- Ni3Zn2Ga (P4/mmm), (110) surface, 3.9 Å film: r2SCAN meta-GGA density of states within about 0.2 eV of the Fermi level 0.628 states/eV per atom
- ordered Hf0.25Zr0.75Mn2 (P3m1): PET-OMat-S (machine-learned potential) transverse speed of sound in a polycrystal 1.991 km/s, elastic Debye temperature 276.2 K
- Nb2Cr2CN (110) (P4mm), 4.3 Å film: GGA-PBEsol (remark: doubtful) work function 4.0 eV
- MgSn5O6 (Pm), sheet, 1 layer: revTPSS (remark: doubtful) hole mass (harmonic mean over directions) 4.526 m_e
- LaBiOSe2 (P4/nmm): GGA-PBEsol lattice constant a 4.093 Å, lattice constant c 14.60 Å, density 7.083 g/cm³, mean distance to the nearest neighbour 2.594 Å, shortest distance between two atoms 2.375 Å; vs lab value: a = 4.157, c = 14.107 Å (powder)
- ordered W0.25Mo0.75N (P-3m1), neutral missing W atom, 32-atom cell: r2SCAN meta-GGA density of states within about 0.4 eV of the Fermi level 0.368 states/eV per atom
- alpha-quartz GeO2: SCAN (remark: doubtful: it includes the strain energy of another functional's geometry) formation energy -1.8 eV/atom; vs lab value: formation enthalpy -550 kJ/mol (298 K, thermochemical tables)
- In4P2AsSb (010) (Cm), 6.6 Å film: GGA-PBE surface energy 0.5 J/m2
- MgCdZnO3 (P3m1): GGA-PBE bulk modulus 108 GPa
- InGa5N6 (P31m), (10-10) surface, 9.7 Å film: PET-OMat-S (machine-learned potential) surface energy 1.6 J/m2
- AgBiS2 (R-3m): GGA-PBEsol volume 21 Å³/atom; vs lab value: AgBiS2 (P-3m1): volume 22.79 Å³/atom (diffraction)
- trirutile-type MgTa2O6 (001), 9.2 Å film: GGA-PBEsol surface energy 2.1 J/m2